Computed values

| Formula | Space group | System | Theory | Cell volume per atom [Å³ per atom] | experiment |
|---|---|---|---|---|---|
| MgPd3 | Cmmm | uniaxial [001] strain of -2.4% | PBE | 15.5 | - |
| InS | P-6m2 | +1.5% biaxial strain in the (0001) plane | PBE+D3(BJ) | 26.4 | unstrained InS (Pnnm): volume = 23.29 Å³/atom (diffraction) |
| MgZnO2 | P-4m2 | - | r²SCAN+D3(BJ) | 11.7 | - |
| w-BN | P6_3mc | (10-10) biaxial strain, ε = +1% | PBEsol | 6.0 | unstrained BN (F-43m): volume = 5.91 Å³/atom (diffraction) |
| L12 Fe3Pt | Pm-3m | -1% biaxial strain in the (001) plane | CHGNet 0.3.0 (machine-learned potential) | 13.0 | unstrained Fe3Pt (Pm-3m): volume = 12.97 Å³/atom (diffraction) |
| CuAl | Fd-3m | - | LDA | 12.9 | CuAl (C2/m): volume = 14.03 Å³/atom (diffraction) |
| 4H-SiC | - | - | MACE-MPA-0 (machine-learned potential) | 10.6 | SiC (R3m): volume = 10.33 Å³/atom (diffraction) |
| CaCdSbI | Pmm2 | at 1 GPa | PBE | 42.0 | - |